DFT results

## Zn2LaBiO6 (R-3)
N12 results
remark: doubtful
hole mass (harmonic mean over directions): 1.713 m_e

## K2ScInO4 (#187), biaxial ε∥ = +2%, (0001) plane
GGA-PBEsol results
remark: doubtful
hole mass (harmonic mean over directions): 1.268 m_e

## LuGa2Al4P7 (#44), 2 GPa
GGA-PBEsol results
hole mass (harmonic mean over directions): 0.488 m_e

## CSe2 (carbon diselenide) (#205)
optB88-vdW results
hole mass (harmonic mean over directions): 1.192 m_e
shear modulus (Hill average): 2.34 GPa
Young's modulus (Hill average): 6.58 GPa
elastic constant C11: 12.46 GPa
elastic constant C12: 10.98 GPa

## RbBaCl3 (#148)
r²SCAN results
remark: doubtful: two programs disagree under PBEsol
hole mass (harmonic mean over directions): 2.680 m_e

## CsICl6 (#148)
MS1 results
hole mass (harmonic mean over directions): 2.201 m_e

## CaMg5As4 (#164), biaxial ε∥ = +2%, (0001) plane
r²SCAN results
hole mass (harmonic mean over directions): 0.254 m_e
energy relative to the unstrained cell: 7.301 meV/atom
mean in-plane stress, positive in tension: 2.571 GPa

## Ag2ZrCl6 (#148)
LDA results
remark: doubtful
hole mass (harmonic mean over directions): 1.758 m_e

## Cs3AlF6 (tricesium hexafluoroaluminate) (#87)
GGA-PBEsol results
remark: doubtful
hole mass (harmonic mean over directions): 6.045 m_e

## BP (P63/mmc), +1.5% biaxial strain in the (0001) plane, other dimensions held
LDA results
hole mass (harmonic mean over directions): 0.335 m_e

## CsKNaP (#164)
GGA-PBEsol results
remark: doubtful
hole mass (harmonic mean over directions): 1.170 m_e

## CdGa4P4Se (#8)
r²SCAN results
hole mass (harmonic mean over directions): 0.260 m_e

## C7H5IO2 (P21), at 3 GPa
rMGGAC results
remark: doubtful
hole mass (harmonic mean over directions): 1.278 m_e

## C3H3IN2O3 (#11)
HSE06+D3 results
remark: doubtful
hole mass (harmonic mean over directions): 2.060 m_e

## alpha-silver antimony disulfide (#15), biaxial ε∥ = -1.2%, (100) plane
GGA-PBEsol results
remark: doubtful
hole mass (harmonic mean over directions): 0.425 m_e

## LiNbO3-type ZnSnO3 (R3c)
BEEF-vdW results
remark: doubtful
hole mass (harmonic mean over directions): 2.841 m_e

## CH2N4 (#1)
rSCAN results
remark: doubtful
hole mass (harmonic mean over directions): 2.378 m_e

## zinc-blende ZnTe
MS-B86bl results
hole mass (harmonic mean over directions): 0.196 m_e
expt.: hole mass = 0.65 m_e (zincblende)

## LaYLu2O6 (#123)
SCAN results
hole mass (harmonic mean over directions): 0.846 m_e

## C14H4Br6N4 (#2)
optPBE-vdW results
hole mass (harmonic mean over directions): 2.324 m_e

## Ni2SiO4 (nickel(II) orthosilicate) (#227), -1% uniaxial strain parallel to [111]
mBJ results
hole mass (harmonic mean over directions): 1.616 m_e
largest spin moment on one atom: 1.780 μB
expt.: unstrained Ni2SiO4 (Pnma): ordered moment = 2.03 μB (for Ni, 2 K, neutron powder diffraction)

## ScBr2I (C2/m)
r2SCAN+D3(BJ) results
hole mass (harmonic mean over directions): 0.748 m_e

## Al8Sb7As (Fmm2)
r2SCAN+D3(BJ) results
hole mass (harmonic mean over directions): 0.209 m_e

## In3Al4P4As3 (#160), 1.5 GPa
r²SCAN results
hole mass (harmonic mean over directions): 0.274 m_e

## CsRbNa2Cd2O4 (#5), biaxial ε∥ = +1.2%, (001) plane
GGA-PBEsol results
hole mass (harmonic mean over directions): 1.226 m_e
energy relative to the unstrained cell: 1.107 meV/atom
mean in-plane stress, positive in tension: 0.882 GPa

## C4H6I2N2Zn (#63), 4 GPa
GLLB-SC results
remark: doubtful
hole mass (harmonic mean over directions): 0.720 m_e

## C6H3F3 (#15), 4.5 GPa
r2SCAN+D3(BJ) results
remark: doubtful
hole mass (harmonic mean over directions): 3.792 m_e

## C4H5N3O5 (#2)
LDA results
remark: doubtful
hole mass (harmonic mean over directions): 3.555 m_e

## Rb2PbBr2I2 (#139)
LDA (VWN) results
hole mass (harmonic mean over directions): 0.335 m_e

## Cr2SSe2 (#166)
r2SCAN+rVV10 results
remark: doubtful: the gap is so narrow that the bands may be inverted
hole mass (harmonic mean over directions): 0.505 m_e

## SbSeI (antimony selenide iodide) (#186)
LDA results
hole mass (harmonic mean over directions): 1.035 m_e

## CB4Cl6O (#160), 1.5 GPa
LDA results
remark: doubtful
hole mass (harmonic mean over directions): 5.657 m_e